InGaO3 in R3c / HSE06@PBE / theoretical E_g: 3.31 eV [lab value: InGaO3 (β-Ga2O3 type, C2/m): band gap = 3.3 eV (approximate)]
Ga4AsN3 in P-43m, point defect V_As×, 32-atom supercell / DFT-PBEsol / mean outward NN displacement Δr around the defect: -0.209 Å / greatest distance moved by any host atom: 0.209 Å
MnBi (11-20) surface in P6_3/mmc, 4.3 Å thick film / DFT (LDA) / magnetization M: 1.74 Bohr magnetons per atom
rock-salt CsF (110) surface, 4.3 Å thick film / DFT-PBE (remark: doubtful: it includes the strain energy of another functional's geometry) / E_surf: 0.17 J/m^2
Cr2BrCl5, sheet / SCAN (remark: doubtful) / ionization energy: 7.23 eV
ordered In0.75Ga0.25P in Amm2, point defect Se_P (next to 2 Ga and 2 In), (001)-oriented, in-plane biaxial strain of +2.25%, 1 of 16 sites doped / r2SCAN+rVV10 (remark: doubtful: it includes the strain energy of another functional's geometry) / substitution energy: 0.24 eV
GeSiN2O in Cm / HSE06@PBE / theoretical largest energy gap near the Fermi level: 5.321 eV / theoretical E_LUMO − E_HOMO: 5.321 eV
layered hexagonal AlN / HSE06@PBE / theoretical direct band gap: 4.517 eV [lab value: AlN (F-43m): smallest direct gap = 5.93 eV (film, spectroscopic ellipsometry)]